DFT results

GGA-PBEsol gives the (112̄0) Y₂CH₂ surface (No. 164) (3.6 Å slab) an E_vac − E_CBM of 1.81 eV. HSE06@PBE gives a freestanding sheet of 2H-WTe₂ (4L) an E_vac − E_CBM of 3.46 eV. GGA-PBE predicts that the (112̄0) CuPt-ordered GaAlAs₂ surface (No. 160) (6.1 Å slab) has an E_vac − E_CBM of 4.84 eV. revPBE+U predicts that the (110) zinc blende CuBr surface (7.9 Å slab) (remark: doubtful: the cells may differ in a second way, such as a distortion that only some of them made, so their differences needn't come from the stated change) has an E_vac − E_CBM of 3.98 eV. LDA gives a freestanding sheet of 1T-SnSe₂ (No. 164) (thickness 1 layer) an E_vac − E_CBM of 5.39 eV. As measured, SnSe2 (P-3m1) has an electron affinity of 5.18 eV (n-type). r²SCAN gives the (11-20) surface of PbSnSeTe (R3m) (8.8 Å film) an E_vac − E_CBM of 3.74 eV. GGA-PBE predicts that a sheet of Mg2ZnCl6 has an E_vac − E_CBM of 3.22 eV. vdW-DF-cx predicts that a sheet of orthorhombic GeS (Pnma) (2 layers) has an E_vac − E_CBM of 3.58 eV. In the lab, GeS (Pnma) shows an electron affinity of 4.11 eV (photoemission ionisation energy minus band gap). r²SCAN gives a freestanding sheet of InGaSe₂ (remark: doubtful) an E_vac − E_CBM of 4.34 eV. optB88-vdW predicts that the (110) MgAgAs-type LuNiSb surface (4.4 Å slab) has an E_vac − E_CBM of 3.44 eV. r²SCAN+D3(BJ) gives a freestanding sheet of BiSbSe₂Te (No. 160) (2L) an E_vac − E_CBM of 4.67 eV. GGA-PBEsol predicts that the (10-10) surface of 2H-SiC (P63mc) (10.7 Å film, hydrogen-capped) has an E_vac − E_CBM of 2.35 eV. HSE06@PBE predicts that the (112̄0) AlBNP surface (No. 156) (7.9 Å slab) has an E_vac − E_CBM of 3.18 eV. LDA gives the (100) BiCuSeO surface (No. 129) (3.9 Å slab) an E_vac − E_CBM of 3.62 eV. PBE0@PBE gives the (101) tetragonal PtS surface (18.3 Å slab) an E_vac − E_CBM of 4.64 eV. HSE06+D3(BJ)-ATM predicts that the (110) surface of Sc3InN4 (P4/mmm) (9.1 Å film) has an E_vac − E_CBM of 2.40 eV. GGA-PBEsol predicts that a freestanding sheet of WS₂ has an E_vac − E_CBM of 3.80 eV. HSE06@PBE gives the (112̄0) GaAlP₂ surface (No. 156) (5.8 Å slab) an E_vac − E_CBM of 4.32 eV. PBE+D3(BJ) predicts that a freestanding sheet of tellurite (TeO₂) (thickness 1 layer) has an E_vac − E_CBM of 3.41 eV. GGA-PBE gives a sheet of SnO an E_vac − E_CBM of 2.35 eV. GGA-PBEsol gives a sheet of Sc6Se3Te2S4 (remark: doubtful) an E_vac − E_CBM of 4.95 eV. GGA-PBE gives the (010) GeSnO₄ surface (No. 65) (6.6 Å slab) an E_vac − E_CBM of 6.29 eV. HSE06 predicts that a (110) slab of InP (thickness ≈ 8 Å, Y substituted for the outermost In) has an E_vac − E_CBM of 3.59 eV. LDA predicts that a freestanding sheet of 1T-PtSSe (2L) (remark: doubtful) has an E_vac − E_CBM of 4.55 eV. GGA-PBE gives the (112̄0) MgZnSSe surface (No. 156) (10.1 Å slab) an E_vac − E_CBM of 3.59 eV. r²SCAN+rVV10 predicts that a freestanding sheet of LaBiO₂I₂ (No. 99) (3L) (remark: doubtful) has an E_vac − E_CBM of 5.95 eV. r²SCAN gives the (100) KLaHf₂O₆ surface (No. 44) (5.9 Å slab) an E_vac − E_CBM of 1.58 eV. PBE0@PBE predicts that the (001) trirutile MgTa₂O₆ surface (9.2 Å slab) has an E_vac − E_CBM of 3.93 eV. r²SCAN predicts that the (112̄0) Ga₂S₃ surface (No. 148) (12.4 Å slab) (remark: doubtful: the cells may differ in a second way, such as a distortion that only some of them made, so their differences needn't come from the stated change) has an E_vac − E_CBM of 4.56 eV. vdW-DF-cx predicts that the (112̄0) rhombohedral LiNbO₃ surface (No. 161) (5.1 Å slab) has an E_vac − E_CBM of 2.75 eV. When LiNbO3 (R3c) is measured, the electron affinity is 1.5 eV. GGA-PBEsol gives the (100) HfTiO₄ surface (No. 5) (7.3 Å slab) an E_vac − E_CBM of 4.60 eV. r²SCAN predicts that the (11-20) surface of B2AlAsSb2 (P3m1) (7.6 Å film) has an E_vac − E_CBM of 4.44 eV.